Computed values

| formula | symmetry | theory | volume [Å³/atom] | experimental value |
|---|---|---|---|---|
| InBO3 | P6_322 | r2SCAN | 10.6 | InBO3 (R-3c): volume = 10.36 Å³/atom (296 K, diffraction) |